Calculated properties

intermetallic Pt<sub>7</sub>Co (I4/mmm, No. 139); SevenNet-l3i5 (machine-learned potential) (remark: not the ground state); volume 15 Å³ per atom
Sn<sub>2</sub>As<sub>2</sub>Se<sub>5</sub> (P-3m1, No. 164); r2SCAN+D3(BJ); volume 24 Å³ per atom
C<sub>26</sub>H<sub>10</sub>F<sub>2</sub>N<sub>4</sub>S<sub>2</sub> (P-1, No. 2); HSE06+D3; volume 11 Å³ per atom; vs expt.: volume 11.63 Å³/atom (298 K, diffraction)
Al<sub>3</sub>B<sub>4</sub>N<sub>6</sub>As (R3m, No. 160), (0001) in-plane biaxial strain of -0.8%; PET-MAD-S 1.6 (machine-learned potential); volume 9 Å³ per atom
intermetallic FeCo<sub>6</sub>Pd (Pmm2, No. 25); MACE-MPA-0 (machine-learned potential); volume 12 Å³ per atom
potassium palladium oxide (K<sub>2</sub>PdO<sub>2</sub>) (Cmc2<sub>1</sub>, No. 36); DFT (PBEsol); volume 16 Å³ per atom
RuPt (Pmma); DFT (PBEsol); volume 14 Å³ per atom
K<sub>2</sub>Li<sub>2</sub>CuPdS<sub>4</sub> (Cm, No. 8); DFT (PBEsol); volume 21 Å³ per atom